Calculated properties

DFT-PBEsol predicts that HfSi6Ti5 (#47) (5 GPa) has a volume of 14.2 Å³ per atom.

DFT-PBEsol predicts that CuGe3Se3Te (#123) has a volume of 21.0 Å³ per atom.

DFT-PBEsol predicts that Ga2Se3 (#178) (3 GPa) has a volume of 22.8 Å³ per atom. In the lab, Ga2Se3 (Cc) at ambient pressure shows a volume of 24.56 Å³/atom (diffraction).

DFT (LDA) gives Se2Ti (#205) (2 GPa) a volume of 19.3 Å³ per atom. Experiment gives Se2Ti (P-3m1) at ambient pressure a volume of 21.80 Å³/atom (diffraction).

SCAN predicts that SrTiO3 (Amm2) has a volume of 11.9 Å³ per atom. In experiments on SrTiO3 (Pm-3m), the volume is 11.85 Å³/atom (diffraction).

DFT (LDA) gives Al2O3 (R3m) (+2.4% uniaxial strain along [0001]) a volume of 9.0 Å³ per atom. In experiments on unstrained Al2O3 (R-3c), the volume is 8.50 Å³/atom (diffraction).

PET-OMat-S (machine-learned potential) gives Ag3CuIn2Sn2 (#6) (+2.4% isotropic strain within the (100) plane) a volume of 21.9 Å³ per atom.

optB88-vdW predicts that Ge2S6Sb2Sn (#160) has a volume of 24.5 Å³ per atom.